Simulation summary

| Compound | Symmetry | Case | Method | Result | experiment |
|---|---|---|---|---|---|
| CsFeO2 | #198 | - | r²SCAN+U | formation energy per atom -1.78 eV/atom | - |
| Pd4Si3 | #62 | no spin | r2SCAN | theoretical energy band gap 0.00 eV | - |
| SrAcFeTaO6 | #1 | - | r²SCAN+U | total magnetic moment per atom 0.00 μB per atom | - |
| Ti4Mo | I4/m | double counting: fixed, bands: r2scan, kelvin: 600 | r²SCAN+DMFT at 600 K with a fixed double counting, paramagnetic | paramagnetic DMFT band gap 0.0 eV; mass renormalisation factor within DMFT 1.16; largest long-lived local moment along one axis in paramagnetic DMFT 0.17 Bohr magnetons; largest single-axis instantaneous local moment from dynamical mean-field theory 1.69 Bohr magnetons | - |
| ErHfZnSi2 | #59 | - | r2SCAN | atomic volume 17.9 Å3/atom | - |
| Sr7LaHf2V6O24 | #166 | - | PBEsol | site magnetic moment (max.) 0.62 Bohr magnetons; μ_0M_s 0.00 T; Fermi-level spin polarization magnitude 0.00 %; magnetic energy difference ΔE = E_other − E_FM (lowest-energy other order) -14 meV per magnetic atom | - |
| Mo3Mn3C | Fd-3m | - | PBEsol | atomic volume 11.8 Å3/atom | - |
| Co9H7 | #162 | - | r2SCAN | site magnetic moment (max.) 1.66 Bohr magnetons; μ_0M_s 0.57 T; Fermi-level spin polarization magnitude 70 %; magnetic energy difference ΔE = E_other − E_FM (lowest-energy other order) -11 meV per magnetic atom | - |
| Sr2LuMn2FeO9 | #14 | - | r²SCAN+U | K_0 182 GPa | - |
| Mn2MoO6 | #41 | - | r²SCAN+U | atomic volume 12.3 Å3/atom | - |
| V6ZnSn | P4/mmm | - | r2SCAN | mass density 6.89 g/cm3; energy relative to the most stable decomposition products -6 meV atom⁻¹; cohesive energy 4.20 eV/atom; Fermi-level density of states 0.47 per eV per atom | - |
| brannerite-type UTi2O6 | - | - | r²SCAN+U | atomic volume 12.6 Å3/atom | volume = 12.45 Å³/atom (diffraction) |
| NaBaFe3O6 | #206 | - | r²SCAN+U, by a search for non-collinear orders | net moment μ_net with unconstrained spin directions 0.00 μB per formula unit | - |
| Mn2Si4O11 | P-1 | - | r²SCAN+U+rVV10 | total magnetic moment per atom 0.00 μB per atom | - |
| KCo3Ru4O12 | #204 | - | r²SCAN+U | formation energy per atom -1.31 eV/atom | - |
| CeThO4 | #123 | - | the RPA on the bulk modulus (on r²SCAN's orbitals) | bulk modulus K calculated within the RPA 202 GPa | - |
| Fe7Co3Al10 | P2/m | (212) surface | r2SCAN | surface energy σ 2.14 J/m² | - |
| Sr3Lu2O6 | #12 | - | r2SCAN | total magnetic moment per atom 0.00 μB per atom | - |
| ordered In0.75Al0.25Bi | #215 | - | r²SCAN+rVV10 | theoretical energy band gap 0.00 eV | - |
| RbKLiAlF6 | #62 | - | r2SCAN | formation energy per atom -3.47 eV/atom | - |
| Ta3CN | P3m1 | (10-11) surface | r2SCAN | surface energy σ 2.32 J/m² | - |
| Co2CrGe | #225 | - | r²SCAN+rVV10 | total magnetic moment per atom 1.00 μB per atom | - |
| PbAlF7 | #4 | - | HSE06 | theoretical direct band gap 3.97 eV | - |
| PtIrBr7 | C2/m | - | r²SCAN+rVV10 | theoretical direct band gap 1.19 eV | - |